Simulation summary

ZnGeN2 [R-3m] (-3.6% biaxial strain in the (0001) plane, other dimensions held) was studied in PET-MAD-S 1.6+D3(BJ) (machine-learned potential), where its wavenumber of the lowest-lying optical phonon at the Brillouin zone centre (negative if imaginary) equals 137.4 1/cm.

Within WC, O3-RhNaO2 is found to have a calculated band gap of 1.19 eV. Experiment gives it a band gap of 1.8 eV (298 K, UV-vis diffuse reflectance).